DFT results

PBE+D3(BJ) run on Sb2Te3 (R-3m) finished: V/N = 31.5 Å3/atom [experiment: volume = 31.24 Å³/atom (diffraction)]
PBE run on Rh2O3(II)-type In₂O₃, +0.5% (001) biaxial strain (remark: doubtful) finished: hole conductivity effective mass (directional harmonic mean) = 2.340 m0
WC run on RbAgO (I4/mmm), -0.5% biaxial strain in the (100) plane finished: hole conductivity effective mass (directional harmonic mean) = 3.590 m0, strain energy per atom = 0.203 meV atom⁻¹, average in-plane stress (σxx + σyy)/2 (tensile > 0) = -0.272 GPa
WC run on BiHgPt (P4/nmm), P = 1.5 GPa finished: theoretical band gap = 0.00 eV
r²SCAN run on InN₅Sc₄ (Immm), +3% (001) biaxial strain finished: maximum first-shell bond length around nitrogen = 2.342 Å, strain perpendicular to the (001) plane = -1.348 %
PBE+U run on F₇FeHgNa₂ (Ima2) finished: E_f = -2.51 eV atom⁻¹
PBE run on baddeleyite-type NOTa, -2.4% strain applied along the [001] axis finished: lowest optical phonon frequency at Γ (imaginary shown as negative) = 124.9 cm^-1
mBJ run on Cu₂GaInO₄ (C2/m), P = 2.5 GPa (remark: doubtful) finished: hole conductivity effective mass (directional harmonic mean) = 3.323 m0